Formula; Symmetry; System; Theory; Remark; Calculated E_gap [eV]; measured
MgZn3S2Se2; P3m1; (11-20) surface plane, 4.0 Å thick film; PW91; -; 3.1; -
Hf2Te2HF3; Fmmm; -; hybrid DFT (HSE06); -; 0.5; -
SnGeS2Se2; Pm; -; HSE06@PBE; -; 1.0; -
CuPt-type In0.5Al0.5P; -; -; AM05; -; 1.3; In0.5Al0.5P (zincblende random alloy, F-43m): smallest direct gap 2.6 eV (film, low-temperature optical absorption)
PtSeTe; P3m1; 2D sheet, 1L; DFT (r2SCAN); -; 1.1; -
BaAsBr; Cc; -; hybrid DFT (HSE06); doubtful: the cells may differ in a second way, such as a distortion that only some of them made, so their differences needn't come from the stated change; 0.7; -
PtS2; P-3m1; sheet, 2 layers; LDA (VWN); -; 0.7; PtS2 (1T layered, P-3m1): band gap 1.03 eV (few layers, film, 3.8 nm, 77 K, STS)
InGaAlSb2As; C2; -; DFT-PBEsol; -; 0.2; -
NbS; P-6m2; (11-20) surface, 6.5 Å film; DFT-PBEsol; -; 0.0; -
BP; P63/mmc; 2D sheet, 5-layer-thick film; HSEsol; -; 0.3; bulk BP (phase not stated): band gap 2.1 eV (approximate value)
Y2ScInN4; I4/mmm; (1 0 0) surface plane, 9.5 Å thick film; PBE0; -; 2.0; -
ordered Al0.25In0.75N; Pm-3m; -; DFT-PBE; -; 0.6; -
B2NP; R3m; (11-20) surface, 7.3 Å film; vdW-DF2; -; 0.6; -
MnP-type PdSi; Pnma; (010) surface, 8.7 Å film; DFT-PBE; -; 0.0; bulk PdSi (B31, Pnma): band gap 0 eV (a metal, no gap)
ordered Sc0.5In0.5N; R-3m; (10-10) surface plane, 5.6 Å thick film; r2SCAN+D3(BJ); -; 0.0; -
RbBiO2; C2/c; -; hybrid DFT (HSE06); -; 3.2; -
Na3AsS4; I-43m; (0 0 1) surface plane, 7.0 Å thick film; DFT (LDA); -; 2.0; -
Y2InCu; P4/mmm; -; rVV10; -; 0.0; -
AlTaO4; P2/c; (0 0 1) surface plane, 4.9 Å thick film; HSE06@PBE; -; 4.6; -
ordered Mg0.25Zn0.75O; Amm2; (0 1 0) surface plane, 11.7 Å thick film; HSE06@PBE; doubtful: the k-points may have missed a band edge, or a crossing of bands; 0.2; Mg0.25Zn0.75O (alloy, wurtzite, P63mc): band gap 3.8 eV (film, 300 K, optical absorption)
Na3ClI2; P-3m1; (11-20) surface, 8.8 Å film; hybrid DFT (HSE06); -; 4.4; -
SnSe2O6; P21/c; -; B3LYP; -; 5.1; -
CdGeN2; -; slab cut parallel to the (11-20) plane, around 8 Å in thickness, indices relative to the ordered structure's axes, outermost Cd exchanged for Zn; HSEsol; doubtful: the step to a band edge, which was taken from another method's bands, may not hold here; 0.7; -
ordered AlP0.5Sb0.5; Cm; (0 1 0) surface plane, 6.2 Å thick film; HSE06@PBE; doubtful: the step to a band edge, which was taken from another method's bands, may not hold here; 0.8; -
SnO; Pmn21; 2D sheet, 3-layer-thick film; HSE06@PBE; -; 2.6; SnO (P4/nmm): optical gap 4.2 eV (nanostructure, 1 layer, electron energy-loss onset)
Au; Fm-3m; (0 0 1) surface plane, 8.2 Å thick film; RPBE; -; 0.0; bulk Au (Fm-3m): band gap 0 eV (a metal, no gap)
Ge2BiSbTe5; Cm; (0 1 0) surface plane, 9.2 Å thick film; hybrid DFT (HSE06); doubtful: differences from other cells or methods may come from unequal k-meshes, smearings or other settings; 0.5; -
LiNbO3-type LiTaO3; -; -; DFT (r2SCAN); -; 4.4; band gap 4.7 eV
MgSiO3 ilmenite; -; (11-20) surface plane, 7.1 Å thick film; PBE+D3; -; 3.6; bulk MgSiO3 (enstatite, Pbca): band gap 8.8 eV (300 K, normal-incidence specular reflectance)
CdInAlO4; R3m; (11-20) surface, 6.7 Å film; hybrid DFT (HSE06); -; 2.6; -
Pt10Tl2AsP; Pmmm; -; DFT-PBE; -; 0.0; -
AlB3P4; P-43m; -; GLLB-SC; -; 1.5; -